Computed values

Pb3S2Se2Zn in Cm by LDA => volume 30 Å³/atom
NbO6Pb2Zr in P4mm by MACE-MPA-0 (machine-learned potential) (remark: without LO-TO splitting) => ω_max(Γ) 635 1/cm
NiFe in R-3m by AM05 => DOS within ~0.2 eV of EF 0.890 states/eV per atom, average electron speed at the Fermi level 3.562 10⁵ m/s, spin polarisation of the electronic states near the Fermi level -59.46 %, largest atomic spin magnetic moment 2.548 Bohr magnetons; vs observed: NiFe (alloy, Fm-3m): ordered moment 2.6 μB (for Fe, neutron diffuse scattering)
NiPtGeSi in Pmn21 by AM05 => DOS within ~0.2 eV of EF 0.303 states/eV per atom
rhombohedral Sb in R-3m by PBE (remark: doubtful: it includes the strain energy of another functional's geometry) => total energy with respect to the Pm-3m structure -70.26 meV per atom
MgCdS2 in P3m1, -1% uniaxial strain along [11-20] by LAK => computed electronic band gap 2.9 eV
CdPTe3 in C2/m, -1.5% uniaxial strain along [100] by PBE+D3(BJ) => computed electronic band gap 0.3 eV
Ruddlesden-Popper O4Sr2Ti in I4/mmm by SCAN => computed lowest direct band-gap energy E_dir 2.577 eV
O7Tb2Tl2V2 in P-3m1 by PBE+U => volume 17 Å³/atom
HfO4V in I-4m2, started as Imm2 by LDA => formation energy from the elements -3.3 eV atom⁻¹
CoNiSi4 in R-3m, +1.5% uniaxial strain along [0001] by PBEsol (remark: doubtful) => average Poisson strain -0.349 %
CN2Nb2Ta in Imm2, +1.5% biaxial strain in the (001) plane by PBEsol => DOS within ~0.2 eV of EF 0.384 states/eV per atom, strain energy Es 8.444 meV per atom, ⟨σ∥⟩ (tension positive) 8.402 GPa